First-principles data

Ti₄Pt₃NiGe₄ (space group Amm2, #38), neutral V_Ge defect (next to 4 Pt), 24-atom supercell, referenced to the pure elements
functional: AM05
remark: doubtful: it includes the strain energy of another functional's geometry
formation energy E_f: 3.89 eV

HfZrWIr (space group F4̄3m, #216)
functional: PBEsol
theoretical band-gap energy: 0.00 eV

Sc₅Pt₄Ga (space group P4/mmm, #123)
functional: r2SCAN
DOS near EF (about ±0.4 eV): 0.553 states/eV per atom

MgZn₂P₂ (space group P3̄m1, #164), (112̄0) surface, 5.9 Å thick film
functional: HSE06
theoretical Eg^dir: 1.325 eV

RbSb₂Se₄ (space group P1̄, #2), (110) surface, 10.6 Å thick film
functional: PBEsol+D3
remark: doubtful: it includes the strain energy of another functional's geometry
surface energy σ: 0.38 J/m^2

TaIr₂Cu (space group I4/mmm, #139), (100) surface, 4.0 Å thick film
functional: rev-vdW-DF2
DOS near EF (about ±0.2 eV): 0.865 states/eV per atom

GeC₂Sn₃Si₂ (space group P1, #1)
functional: mBEEF
remark: doubtful: it includes the strain energy of another functional's geometry
enthalpy of formation: 0.47 eV atom⁻¹

Zr2GaC (space group R3m)
functional: r2SCAN
enthalpy of formation: -0.83 eV atom⁻¹

Fe₃GaAl (space group R3̄m, #166)
functional: SevenNet-0 (machine-learned potential)
enthalpy of formation: -0.23 eV atom⁻¹

TiCuAl6 (space group Cmmm), neutral Ti vacancy, 32-atom cell
functional: BEEF-vdW
DOS near EF (about ±0.4 eV): 0.407 states/eV per atom

GaAl₂BAs₄ (space group R3m, #160), Ge_Ga defect, on 1 of 4 sublattice sites
functional: HSE06
remark: doubtful: it includes the strain energy of another functional's geometry
substitution energy E_sub: 1.80 eV

Bi₄Si₃O₁₂ (space group I4̄3d, #220), Co_Bi defect, on 1 of 8 sublattice sites
functional: r2SCAN
lattice constant a: 10.30 Å
average distance from the dopant site to its 3 nearest neighbors: 1.805 Å
volume change per atom: -0.246 %

CaAu₂In₂ (space group P1̄, #2)
functional: PBEsol
DOS near EF (about ±0.4 eV): 0.302 states/eV per atom

Co₄Al₅Si (space group C2/m, #12)
functional: r2SCAN
enthalpy of formation: -0.40 eV atom⁻¹

VRuIrGa (space group F4̄3m, #216)
functional: r2SCAN
magnetic moment per atom: 0.25 μ_B/atom

CuAlSnSe₄ (space group I4̄, #82), Br_Se defect, on 1 of 20 sublattice sites
functional: r²SCAN+D3(BJ)-ATM
total spin magnetic moment of the cell: 1 Bohr magnetons
highest spin moment of any atom: 0.185 Bohr magnetons

Rb₂AgCoCl₆ (space group Fm3̄m, #225), Zn_Co defect, on 1 of 4 sublattice sites
functional: BEEF-vdW
total spin magnetic moment of the cell: 5.003 Bohr magnetons
highest spin moment of any atom: 1.716 Bohr magnetons

TiCoSi (space group P-62m), Li substituting for Co, 1 in 9
functional: PBEsol
substitution energy E_sub: 1.37 eV

NiCuAl₂ (space group Fm3̄m, #225), (110) surface, 8.2 Å thick film
functional: vdW-DF2
vacuum work function: 4.84 eV

V₄Ni₂P₃ (space group Amm2, #38), (010) surface, 10.5 Å thick film
functional: HSE06
vacuum work function: 4.08 eV

Nb5Mo4 (space group I4/mmm), (100) surface, 14.4 Å film
functional: HSE03
remark: doubtful: it includes the strain energy of another functional's geometry
surface energy σ: 3.52 J/m^2

Heusler ZrNi₂Sn, (110) surface, 8.8 Å thick film
functional: r2SCAN
surface energy σ: 1.56 J/m^2

HfNbN2 (space group P-6m2), neutral Nb-on-Hf antisite (site 1 of 2), 48-atom cell
functional: PBEsol
DOS near EF (about ±0.4 eV): 0.304 states/eV per atom

NbMo₃S₄Se₄, Fe_Mo defect (next to 2 S and 4 Se) in a sheet, 11.1% Fe doping
functional: HSE06
vacuum work function: 5.59 eV

SrNiF₆ (space group R3̄m, #166)
functional: HSE06
theoretical band-gap energy: 4.10 eV

ZrSe₂Br₂ (space group P1̄, #2), freestanding sheet, layer count 1
functional: rVV10
cleaving energy: 0.30 J/m^2

SrCaIr₂Si₂ (space group P4mm, #99), neutral Ca_Sr defect, 24-atom supercell
functional: MS2
DOS near EF (about ±0.4 eV): 0.461 states/eV per atom

BaSr₇Ti₈O₂₄ (space group Pm3̄m, #221), Y_Sr defect (site 3 of 3), on 1 of 7 sublattice sites
functional: r2SCAN
remark: doubtful: a reported test of magnetic order or of stability may not show what is said of it
average distance from the dopant site to its 12 nearest neighbors: 2.679 Å

Y₃NiIn₅ (space group P6̄2m, #189), (101̄0) surface, 6.4 Å thick film
functional: r2SCAN
remark: doubtful
DOS near EF (about ±0.2 eV): 0.841 states/eV per atom

K₃H₂GeNO₃ (space group P1̄, #2), In_Ge defect, on 1 of 4 sublattice sites
functional: r²SCAN+D3(BJ)
remark: doubtful: it includes the strain energy of another functional's geometry
substitution energy E_sub: 3.90 eV

Hg₃ZnSe₂Te₂ (space group Pm, #6), neutral V_Zn defect, 32-atom supercell
functional: vdW-DF3-opt2
theoretical electronic gap between occupied and empty levels: 0.000 eV

CePtIn (space group P-62m)
functional: PBEsol
lattice constant a: 7.489 Å
c lattice constant: 4.058 Å
lab value: a = 7.653, c = 4.068 Å